First-principles data

Crystal  Space group  Case  Method  Remark  Result  experiment
CuSeTe2ThTl  Cmcm, #63  -  r²SCAN+rVV10  -  magnetic moment 0.00 μB/atom  -
intermetallic YZn5  P6/mmm, #191  -  r²SCAN+rVV10  -  volume 16.3 Å³/atom  volume 17.00 Å³/atom (diffraction)
B2Ca3H9Sb  P21, #4  gap: HSE06, wavelength: 589, thickness: 500  an independent-particle absorption spectrum (r²SCAN, shifted to HSE06's gap)  -  calculated height of the onset of absorption above the band gap 0.03 eV; refractive index at 589 nm 2.34; birefringence at 589 nm 0.030  -
osmium monoboride  P63/mmc, #194  -  time-dependent LDA  -  main peak of electron energy loss by TDDFT 29.2 eV  -
rubidium hexafluorohafnate  P-3m1, #164  -  r²SCAN  -  volume 17.1 Å³/atom  volume 17.43 Å³/atom (diffraction)
thallium lanthanum telluride (TlLaTe2)  R-3m, #166  -  r²SCAN+rVV10  -  formation energy -1.32 eV/atom  -
hafnium rhenium ruthenium silicide (Hf3ReRu2Si3)  Amm2, #38  -  r²SCAN+rVV10, from the Fermi surface  -  mean plasma frequency 3.33 eV  -
zirconium beryllium boride (ZrBeB)  Immm, #71  -  isotropic Eliashberg theory in PBEsol  -  superconducting temperature by isotropic Eliashberg theory 0.5 K  -
defect chalcopyrite zinc indium selenide  -  -  r²SCAN  -  density 5.27 g/cm³; energy above competing phases -20 meV/atom; cohesive energy 3.10 eV/atom  density 5.44 g/cm³ (defect chalcopyrite)
lithium rhodium silicide (Li2RhSi)  F-43m, #216  -  r²SCAN  -  formation energy -0.56 eV/atom  -
CuP3Si2  Cc, #9  -  HSE  -  volume 17.9 Å³/atom  -
Ge2P2S6  P21/c  -  r²SCAN+D4  without LO-TO splitting  highest zone-center phonon 603 cm-1  -
Na2ZnTiSe4  I-4  -  an optimally tuned hybrid with spin-orbit coupling  -  calculated band gap 3.04 eV  -
LiS2Sb  C2/c, #15  -  r²SCAN+rVV10  -  density 3.81 g/cm³; energy above competing phases 10 meV/atom; cohesive energy 3.43 eV/atom  -
intermetallic Lu3Ir  Pnma, #62  -  r²SCAN+rVV10  -  spin polarisation of the current, negative for the minority spin 0.0 %; root-mean-square Fermi velocity 2.57 10⁵ m/s; lowest plasma frequency of any direction 2.08 eV; resistivity times mean free path 29.5 10⁻¹⁶ Ω m²; resistivity times mean free path, along the best axis 27.5 10⁻¹⁶ Ω m²; resistivity times mean free path, along the worst axis 30.8 10⁻¹⁶ Ω m²  -
LaCuZnSb2  P3m1  -  r²SCAN  -  density 6.66 g/cm³; energy above competing phases 82 meV/atom; cohesive energy 3.49 eV/atom; states at Fermi level 0.03 per eV per atom  -
AlWO4  C2/m  -  time-dependent r²SCAN  -  main peak of electron energy loss by TDDFT 27.2 eV  -
niobium telluride (Nb5Te4)  I4/m, #87  -  r²SCAN+rVV10  -  volume 21.9 Å³/atom  volume 21.63 Å³/atom (diffraction)
BrHg2Sb  Pmma, #51  -  r²SCAN+D4  -  electron effective mass 0.10 m_e  -
F4La2Se  R-3m, #166  -  r²SCAN  -  change of the mean refractive index with pressure 1.77 10⁻³ per GPa; largest stress-optic coefficient 8.6 per TPa; largest acousto-optic figure of merit for longitudinal sound 1.69 10⁻¹⁵ s³/kg; largest Brillouin figure n⁷p²/ρv 42.2 10⁻⁹ m² s/kg  -
sodium strontium mercury antimonide (Na2SrHgSb2)  Pmc21, #26  -  r²SCAN  -  formation energy -0.72 eV/atom  -
perovskite NaSbO3  Pnma  -  r²SCAN  -  change of the mean refractive index with pressure -6.95 10⁻³ per GPa; largest stress-optic coefficient 4 per TPa; largest acousto-optic figure of merit for longitudinal sound 4.92 10⁻¹⁵ s³/kg; largest Brillouin figure n⁷p²/ρv 182.3 10⁻⁹ m² s/kg  -
Pt2AlSbO8  Imm2  -  r²SCAN  -  density 8.74 g/cm³; energy above competing phases 0 meV/atom; cohesive energy 4.82 eV/atom  -
pyrochlore Nb2O7Sn2  -  -  r²SCAN  -  electron effective mass 1.11 m_e  -